Computed values

Au3Cu3Sn2 [Amm2], +4.5% uniaxial strain along [100], other dimensions held / LDA / density of states N(E) averaged over approximately E_F ± 0.2 eV 0.281 states/eV per atom
RhCuAl4 [P4/mmm], at 9 GPa / PBE / density of states N(E) averaged over approximately E_F ± 0.2 eV 0.433 states/eV per atom
MgSnAs2 [Ima2], on the lattice of MgSnSb2 / PBE / density of states N(E) averaged over approximately E_F ± 0.2 eV 0.462 states/eV per atom
Eu3FeO [Pm-3m], -3% biaxial strain in the (110) plane, other dimensions held / PBEsol (remark: doubtful) / density of states N(E) averaged over approximately E_F ± 0.2 eV 2.526 states/eV per atom / spin polarisation near the Fermi level 14.47 %
NiPt [R-3m] / LDA / density of states N(E) averaged over approximately E_F ± 0.2 eV 1.681 states/eV per atom / avg. Fermi velocity v_F 3.064 10⁵ m/s / spin polarisation near the Fermi level -60.70 % / highest spin magnetic moment among all atomic sites 0.751 μ_B; vs measured: Ni0.5Pt0.5 (alloy, Fm-3m): ordered moment 0.28 μB (for Ni, magnetic diffuse neutron scattering)
InNbS4 [R-3m], at 10 GPa / LDA (remark: doubtful) / density of states N(E) averaged over approximately E_F ± 0.2 eV 0.496 states/eV per atom
Pt3RuSiGe3 [Pm] / r2SCAN / density of states N(E) averaged over approximately E_F ± 0.2 eV 0.185 states/eV per atom
InGaNAs [P3m1], -1.2% uniaxial strain along [0001] / PBEsol / density of states N(E) averaged over approximately E_F ± 0.2 eV 0.103 states/eV per atom / strain energy per atom 1.421 meV atom⁻¹ / stress along the uniaxial loading direction (positive for tension) -1.907 GPa
Ti5RuAlC3 [R3m], +1% uniaxial strain along [0001] / LDA / density of states N(E) averaged over approximately E_F ± 0.2 eV 0.441 states/eV per atom / strain energy per atom 1.238 meV atom⁻¹ / stress along the uniaxial loading direction (positive for tension) 3.094 GPa
TiNbRu2 [P4/mmm] / r2SCAN / density of states N(E) averaged over approximately E_F ± 0.2 eV 0.698 states/eV per atom / avg. Fermi velocity v_F 3.676 10⁵ m/s
Ti4CN3 [C2/m], +1.6% uniaxial strain along [100] / LAK / density of states N(E) averaged over approximately E_F ± 0.2 eV 0.347 states/eV per atom
B2 NiMn [Pm-3m], on the lattice of NiTi / LDA+SOC / density of states N(E) averaged over approximately E_F ± 0.2 eV 0.780 states/eV per atom / avg. Fermi velocity v_F 2.963 10⁵ m/s / highest spin magnetic moment among all atomic sites 3.460 μ_B
ThOs2B2 [Fddd], +0.5% biaxial strain in the (010) plane / r2SCAN+SOC / density of states N(E) averaged over approximately E_F ± 0.2 eV 0.291 states/eV per atom
VReSe4 [P-6m2], on the lattice of MoReSe4 / LDA / density of states N(E) averaged over approximately E_F ± 0.2 eV 0.973 states/eV per atom / highest spin magnetic moment among all atomic sites 0.000 μ_B
ordered Sn0.5Ge0.5 [Imm2], -1% uniaxial strain along [010] / r2SCAN / density of states N(E) averaged over approximately E_F ± 0.2 eV 0.059 states/eV per atom / strain energy per atom 0.871 meV atom⁻¹ / stress along the uniaxial loading direction (positive for tension) -0.904 GPa
copper antimony diselenide [R3m] / LAK / density of states N(E) averaged over approximately E_F ± 0.2 eV 0.306 states/eV per atom / avg. Fermi velocity v_F 3.233 10⁵ m/s
PbSiGe2 [Pmm2], +6.75% shear strain between [100] and [001] / r2SCAN / density of states N(E) averaged over approximately E_F ± 0.2 eV 0.072 states/eV per atom
Ag6AlSn [Pmm2] / PBE / density of states N(E) averaged over approximately E_F ± 0.2 eV 0.288 states/eV per atom
CoAg2Cu [Pmm2], at 12 GPa / WC / density of states N(E) averaged over approximately E_F ± 0.2 eV 0.875 states/eV per atom / spin polarisation near the Fermi level -64.01 % / highest spin magnetic moment among all atomic sites 1.551 μ_B
TiInP2 [P4/mmm] / r2SCAN / density of states N(E) averaged over approximately E_F ± 0.2 eV 0.526 states/eV per atom / avg. Fermi velocity v_F 5.102 10⁵ m/s
face-centered cubic ruthenium / r2SCAN / density of states N(E) averaged over approximately E_F ± 0.2 eV 1.038 states/eV per atom / avg. Fermi velocity v_F 7.077 10⁵ m/s
La2PtTiS6 [Fm-3m] / r2SCAN / density of states N(E) averaged over approximately E_F ± 0.2 eV 0.279 states/eV per atom
Ti2NbGe6 [C222] / LDA / density of states N(E) averaged over approximately E_F ± 0.2 eV 0.329 states/eV per atom
CuAl3 [R-3m], +1.5% biaxial strain in the (11-20) plane / LDA / density of states N(E) averaged over approximately E_F ± 0.2 eV 0.356 states/eV per atom / avg. Fermi velocity v_F 10.34 10⁵ m/s